Compound  Symmetry  Case  Theory  Remark  Result  lab value
trigonal Au8SSe6W  P3m1  on the lattice of In8WSSe6  DFT-r2SCAN  -  D(E) averaged from about 0.4 eV below to about 0.4 eV above E_F 0.711 states/eV per atom  -
monoclinic Al6CuNi4Pt  Pm  +1% uniaxial strain along [010]  DFT-r2SCAN  -  D(E) averaged from about 0.4 eV below to about 0.4 eV above E_F 0.312 states/eV per atom  -
orthorhombic Pt7Si4  Imm2  -  DFT-PBEsol  -  D(E) averaged from about 0.4 eV below to about 0.4 eV above E_F 0.325 states/eV per atom  -
ZrTiSi4  Pmmn  +1% biaxial strain in the (010) plane  DFT (LDA)  -  D(E) averaged from about 0.4 eV below to about 0.4 eV above E_F 0.270 states/eV per atom; strain energy 2.399 meV/atom; mean biaxial stress (tension positive) 2.594 GPa  -
V2WMoS8  P-6m2  -0.75% biaxial strain in the (0001) plane  RPBE  -  D(E) averaged from about 0.4 eV below to about 0.4 eV above E_F 0.275 states/eV per atom; spin polarisation in the vicinity of the Fermi level -18.84 %; largest atomic spin magnetic moment 0.699 Bohr magnetons  -
monoclinic Ge2SiSn  Cm  R3m order with 75% unlike pairs  DFT (LDA)  -  D(E) averaged from about 0.4 eV below to about 0.4 eV above E_F 0.065 states/eV per atom; energy measured from that of the Cm ordering with an unlike-pair fraction of 62% 33.62 meV/atom  -
orthorhombic B3NiPd2  Cmcm  +3% uniaxial strain along [010]  DFT-PBEsol  -  D(E) averaged from about 0.4 eV below to about 0.4 eV above E_F 0.306 states/eV per atom; strain energy 4.846 meV/atom; axial stress under uniaxial loading (tensile positive) 5.230 GPa  -
monoclinic HfSeTe  Cm  Cm order with 54% unlike pairs  DFT-r2SCAN  -  D(E) averaged from about 0.4 eV below to about 0.4 eV above E_F 0.140 states/eV per atom  -
trigonal Ga3STe2  P3m1  P3m1 order with 33% unlike pairs  DFT-r2SCAN  doubtful: a label or description may not fit the structure that was computed  D(E) averaged from about 0.4 eV below to about 0.4 eV above E_F 0.391 states/eV per atom; energy measured from that of the P-3m1 ordering with an unlike-pair fraction of 33% 0.010 meV/atom  -
orthorhombic B4MnTa  Pmmm  -  LDA (VWN)  -  D(E) averaged from about 0.4 eV below to about 0.4 eV above E_F 0.411 states/eV per atom; largest atomic spin magnetic moment 1.842 Bohr magnetons  -
orthorhombic O8Ti2VW  Pmmm  -  SCAN  -  D(E) averaged from about 0.4 eV below to about 0.4 eV above E_F 0.373 states/eV per atom; spin polarisation in the vicinity of the Fermi level 67.08 %; largest atomic spin magnetic moment 1.392 Bohr magnetons  -
Fe3C  Pnma  -  DFT (LDA)  doubtful  D(E) averaged from about 0.4 eV below to about 0.4 eV above E_F 1.156 states/eV per atom; largest atomic spin magnetic moment 1.445 Bohr magnetons  -
goethite (FeHO2)  Pnma  +1.5% biaxial strain in the (001) plane  DFT-PBE  not the ground state; doubtful  D(E) averaged from about 0.4 eV below to about 0.4 eV above E_F 0.674 states/eV per atom; spin polarisation in the vicinity of the Fermi level -20.10 %; strain energy 1.336 meV/atom  -
hexagonal HfN6Zr5  P-6m2  +3.6% biaxial strain in the (10-10) plane, other dimensions held  DFT-PBEsol  -  D(E) averaged from about 0.4 eV below to about 0.4 eV above E_F 0.311 states/eV per atom; strain energy 56.32 meV/atom; mean biaxial stress (tension positive) 19.85 GPa  -
orthorhombic Co2HfMoSi2  Pmn21  -  DFT-PBEsol  -  D(E) averaged from about 0.4 eV below to about 0.4 eV above E_F 0.625 states/eV per atom  -
FeTaSe4  P-6m2  spins alternating (0001) planes  rVV10  -  D(E) averaged from about 0.4 eV below to about 0.4 eV above E_F 0.655 states/eV per atom; largest atomic spin magnetic moment 1.704 Bohr magnetons; energy relative to the ferromagnetically initialized state -2.98 meV per Fe atom  -
trigonal Mo2N3Ti  P-3m1  -  BLYP  -  D(E) averaged from about 0.4 eV below to about 0.4 eV above E_F 0.411 states/eV per atom  -
hexagonal Mo3S8Ti  P-6m2  -  r²SCAN+D3(BJ)  doubtful: the average over energy may be far from the value at the Fermi level itself, and can even change the other way  D(E) averaged from about 0.4 eV below to about 0.4 eV above E_F 0.114 states/eV per atom  -
NbTaN2  P-6m2  -0.5% biaxial strain in the (0001) plane  DFT-PBE  -  D(E) averaged from about 0.4 eV below to about 0.4 eV above E_F 0.184 states/eV per atom; strain energy 1.273 meV/atom; mean biaxial stress (tension positive) -3.727 GPa  -
orthorhombic IrNbO8Ru2  Imm2  at 5 GPa  DFT-r2SCAN  -  D(E) averaged from about 0.4 eV below to about 0.4 eV above E_F 0.450 states/eV per atom  -
rhombohedral N7TiZr6  R-3m  +1.5% biaxial strain in the (0001) plane  DFT-PBE  -  D(E) averaged from about 0.4 eV below to about 0.4 eV above E_F 0.337 states/eV per atom  -
Ni9GaAl2  P4/mmm  -  DFT (LDA)  doubtful  D(E) averaged from about 0.4 eV below to about 0.4 eV above E_F 0.897 states/eV per atom; spin polarisation in the vicinity of the Fermi level -11.57 %  -
monoclinic C6Hf5Nb  C2/m  +2.4% biaxial strain in the (001) plane  DFT-PBEsol  -  D(E) averaged from about 0.4 eV below to about 0.4 eV above E_F 0.198 states/eV per atom  -
monoclinic HfN3NbZr  P21/m  -  DFT-PBEsol  -  D(E) averaged from about 0.4 eV below to about 0.4 eV above E_F 0.339 states/eV per atom  -
monoclinic C3Ge5Si8  Cm  +2.4% biaxial strain in the (001) plane  PBE+D3(BJ)  -  D(E) averaged from about 0.4 eV below to about 0.4 eV above E_F 0.130 states/eV per atom  -
trigonal B8CrW3  P3m1  -  DFT (LDA)  -  D(E) averaged from about 0.4 eV below to about 0.4 eV above E_F 0.335 states/eV per atom  -
tetragonal AlSe4Ta  I41md  -  rSCAN  -  D(E) averaged from about 0.4 eV below to about 0.4 eV above E_F 0.200 states/eV per atom  -
tetragonal MnO4Ti2  I-4m2  on the lattice of MnCr2O4  DFT (LDA)  -  D(E) averaged from about 0.4 eV below to about 0.4 eV above E_F 0.472 states/eV per atom; spin polarisation in the vicinity of the Fermi level 4.59 %; largest atomic spin magnetic moment 3.509 Bohr magnetons  -
orthorhombic Mo2ReS8W  Pmm2  +3% uniaxial strain along [100], other dimensions held  revPBE  -  D(E) averaged from about 0.4 eV below to about 0.4 eV above E_F 0.270 states/eV per atom  -
yavapaiite-type BaMoO8P2  -  -2% uniaxial strain along [001]  DFT (LDA)  doubtful  D(E) averaged from about 0.4 eV below to about 0.4 eV above E_F 0.255 states/eV per atom; spin polarisation in the vicinity of the Fermi level 87.04 %  -
trigonal ReS5Se3Ti3  P3m1  on the lattice of Mo3ReS5Se3  optB88-vdW  -  D(E) averaged from about 0.4 eV below to about 0.4 eV above E_F 0.494 states/eV per atom; largest atomic spin magnetic moment 0.002 Bohr magnetons  -
monoclinic NaO2V  C2/m  +1.6% biaxial strain in the (100) plane  DFT-PBEsol  -  D(E) averaged from about 0.4 eV below to about 0.4 eV above E_F 0.578 states/eV per atom; largest atomic spin magnetic moment 1.475 Bohr magnetons; strain energy 3.701 meV/atom; mean biaxial stress (tension positive) 3.882 GPa  unstrained NaO2V (C2/m): ordered moment 0.98 μB (powder, for V)